Simulation summary

Compound & Space group & System & experiment & Theory & Result \\
\hline
NiC4N6 & P42/mnm, #136 & - & NiC4N6 (Pnnm): ordered moment = 2.21 μB (for Ni, neutron powder diffraction) & RS-DDH & computed widest gap near the Fermi level 5.526 eV; computed gap between filled and empty levels 5.526 eV; largest spin moment on one atom 1.751 μB \\
Hg2Zn2OF6 & Fd-3m, #227 & point defect Vac_F[0], 44-atom cell & - & AM05 & computed widest gap near the Fermi level 0.606 eV; computed gap between filled and empty levels 0.000 eV \\
chalcopyrite MgGeP2 & - & point defect Nb_Ge, 1 in 8 & undoped MgGeP2 (sphalerite, F-43m): band gap = 2.0 eV & LDA+U & computed widest gap near the Fermi level 0.722 eV; computed gap between filled and empty levels 0.000 eV \\
InGaAl2N4 & I-42m, #121 & - & - & DD-RSH-CAM & computed widest gap near the Fermi level 3.720 eV; computed gap between filled and empty levels 3.720 eV \\